Simulation summary

formula & symmetry & method & volume [Å³/atom] & experiment \\
\hline
hexagonal Bi$_{2}$Ge$_{3}$O$_{9}$ & #176 & r2SCAN+rVV10 & 14.7 & volume 14.86 Å³/atom (diffraction) \\
monoclinic Cd$_{2}$HgTe$_{3}$ & #9 & r2SCAN+rVV10 & 34.6 & - \\
thortveitite (scandium pyrosilicate) & #12 & HSE & 11.5 & volume 11.47 Å³/atom (diffraction) \\
Y6Se2S3 & R-3m & r2SCAN+rVV10 & 23.3 & - \\
monoclinic Pb$_{3}$GeO$_{5}$ & #4 & HSE & 17.9 & volume 16.69 Å³/atom (diffraction) \\
rhombohedral La2NiMnO6 & R-3 & r²SCAN & 11.6 & - \\
rhombohedral Al$_{2}$Ca$_{5}$ & #166 & r²SCAN & 32.2 & - \\
tetragonal In$_{2}$TeS$_{2}$ & #109 & r2SCAN+rVV10 & 31.0 & - \\
cubic Hg$_{2}$GdCa & #225 & r²SCAN & 26.1 & - \\
V2Ni & P42/mnm & r²SCAN & 12.2 & - \\
monoclinic Sc$_{2}$GeO$_{5}$ & #15 & r²SCAN & 12.7 & volume 12.69 Å³/atom (diffraction) \\
tetragonal SrNa$_{2}$GeSe$_{4}$ & #121 & r2SCAN+rVV10 & 27.0 & - \\
Hg2CdTe2S & Cmc21 & r2SCAN+rVV10 & 31.2 & - \\
trigonal Sc$_{3}$Sb$_{2}$Se & #164 & r²SCAN & 23.7 & - \\
rhombohedral Sc$_{2}$TeS & #160 & r²SCAN & 21.1 & - \\
tetragonal lanthanum copper oxysulfide & #129 & r²SCAN & 16.9 & volume 17.00 Å³/atom (diffraction) \\